Calculated properties

We ran DFT-r2SCAN on Sr2GaSe4 (P21/c) and found that its reciprocal of the direction-averaged inverse hole effective mass is 1.728 mₑ, its G_VRH is 17.48 GPa, its E_VRH is 45.01 GPa, its Hill-averaged Poisson ratio is 0.287 and its polycrystalline longitudinal sound velocity is 3.506 km s⁻¹.
We ran evGW@r²SCAN on PS (P-3m1) (remark: doubtful) and found that its calculated band gap is 0.69 eV.
When ZrTiSe4 (P2/m) (-1% [010] uniaxial strain) is calculated with r²SCAN+D3(BJ), the density of states N(E) averaged over approximately E_F ± 0.2 eV is 0.092 states/eV per atom, the strain energy is 0.861 meV/atom and the σ (uniaxial, tension positive) is -1.117 GPa.
When Nb6AlAu (Pm-3) is calculated with DFT-PBEsol, the density of states N(E) averaged over approximately E_F ± 0.2 eV is 1.624 states/eV per atom.
When Ag2ZnSnS2Te2 (Aem2) is calculated with MACE-MPA-0 (machine-learned potential), the cell volume per atom is 28.2 Å³/atom.
We ran MACE-MPA-0 (machine-learned potential) on NaB6C (Amm2) (biaxially strained by +2% in the (001) plane) and found that its strain energy is 8.104 meV/atom and its mean in-plane stress (negative in compression) is 7.860 GPa.
We ran PET-MAD-S 1.6 (machine-learned potential) on hexagonal C40 titanium disilicide and found that its cell volume per atom is 13.9 Å³/atom. As measured, TiSi2 (Fddd) has a volume of 14.14 Å³/atom (diffraction).
We ran DFT-HSE06 on Zr2FeSi2 (C2/m) (-1.5% strain along [001], no Poisson relaxation) and found that its density of states N(E) averaged over approximately E_F ± 0.2 eV is 0.272 states/eV per atom, its strain energy is 3.522 meV/atom and its σ (uniaxial, tension positive) is -4.948 GPa.
When MgCd2HgTe4 (P3m1) is calculated with PET-OMat-S (machine-learned potential), the cell volume per atom is 36.0 Å³/atom.
When La6BiSe8 (Fm-3m) is calculated with DFT-r2SCAN, the density of states N(E) averaged over approximately E_F ± 0.4 eV is 0.547 states/eV per atom.
We ran DFT-r2SCAN on Mg3Au4Ga (P4/mmm) and found that its cell volume per atom is 17.4 Å³/atom.
When Mo4Pt5Pd (P4/mmm) is calculated with r²SCAN+SOC, the cell volume per atom is 15.1 Å³/atom.